- monoclinic Sr2LuBiO6 (space group C2/m), +0.8% biaxial strain in the (010) plane: PBEsol+D3 theoretical electronic band gap 1.9 eV
- Li7Cu (space group Cmmm), +4.5% shear strain between [010] and [100]: HSE (remark: doubtful: it relaxed to a cell whose proportions differ from the given one's by over 8%) theoretical electronic band gap 0.0 eV
- tetragonal Co2Ag2Cu (space group I4mm): GGA-PBEsol theoretical electronic band gap 0.0 eV
- trigonal In6P4AsSb (space group P3m1), at 1.5 GPa: r²SCAN theoretical electronic band gap 0.0 eV
- hexagonal CaAl2As2 (space group P63/mmc), on the lattice of CaTl2As2: HSE theoretical electronic band gap 0.3 eV
- monoclinic TaNb4MoC3 (space group Cm): HSE theoretical electronic band gap 0.0 eV
- trigonal SnPtS3Te (space group P3m1), +1.6% uniaxial strain along [11-20], other dimensions held: HSE theoretical electronic band gap 0.0 eV
- HfTi3C2N2 (space group Pmmm), +1% biaxial strain in the (001) plane: LDA theoretical electronic band gap 0.0 eV
- rhombohedral SiCl3 (space group R-3), -0.8% biaxial strain in the (0001) plane: rev-vdW-DF2 theoretical electronic band gap 5.0 eV
- trigonal ZrTi4S10 (space group P-3m1): HISS theoretical electronic band gap 1.2 eV
- orthorhombic AgCNS: evGW0@r2SCAN theoretical electronic band gap 4.1 eV [experiment: AgCNS (C2/c): band gap 3.4 eV (powder, nanostructure, diffuse reflectance)]
- VCr2Mn3 (space group P4/mmm), +1.12% shear strain between [001] and [110]: GGA-PBEsol theoretical electronic band gap 0.0 eV
- trigonal Hf2NiCu3AlGa (space group P3m1), +2.25% biaxial strain in the (0001) plane: r²SCAN theoretical electronic band gap 0.0 eV
- tetragonal ZrNbGa (space group I4/mmm), +3% uniaxial strain along [110]: HSE theoretical electronic band gap 0.0 eV
- trigonal Mg8SSe7 (space group P3m1), -1.5% biaxial strain in the (0001) plane: GW (G0W0@PBEsol) theoretical electronic band gap 4.1 eV
- monoclinic Pd2TeSeO6 (space group Cm): HSE theoretical electronic band gap 2.6 eV